DFT results

In the lab, unstrained SiO2 (P6222) shows a volume of 13.23 Å³/atom (diffraction).
Q: What does DFT-PBE give for high quartz (SiO2) (+3% biaxial strain in the (10-10) plane)?
A: The volume is 14 Å³ per atom.

As measured, unstrained ZnSnO3 (R-3) has a band gap of 3.7 eV (powder, optical absorption).
Task: estimate the HSE06@PBE result for ZnSnO3 (zinc tin oxide) (space group R32, rhombohedral) (-2% biaxial strain in the (0001) plane).
Answer: calculated smallest direct gap 3.146 eV

Q: What does revTPSS give for Ge3 In2 Li2 O12 Si1 (space group P1, triclinic)?
A: The mean electron effective mass is 0.35 electron masses.

Q: What does rSCAN give for Cu1 Ge2 O6 Zn3 (space group P4mm, tetragonal) (on the lattice of CuGe2Sn3O6)?
A: The net magnetic moment is 0.0 μB per atom.

Task: estimate the DFT-PBEsol result for Al1 As1 B1 Sb1 (space group Pmm2, orthorhombic) (remark: doubtful).
Answer: density of states within about 0.2 eV of the Fermi level 0.067 states/eV per atom

Q: What does rev-vdW-DF2 give for Bi2S3 (bismuth sulfide) (space group R-3m, rhombohedral) (+1.5% biaxial strain in the (0001) plane, other dimensions held)?
A: The lowest optical phonon at the zone centre (negative if imaginary) is 40.30 cm⁻¹.

Task: estimate the DFT-r2SCAN result for HfZrO4 (hafnium zirconium oxide) (space group Pc, monoclinic) (at 4 GPa).
Answer: volume 11 Å³ per atom

Task: estimate the GLLB-SC result for scheelite ZrGeO4 (+2.25% uniaxial strain along [001], other dimensions held).
Answer: calculated smallest direct gap 6.817 eV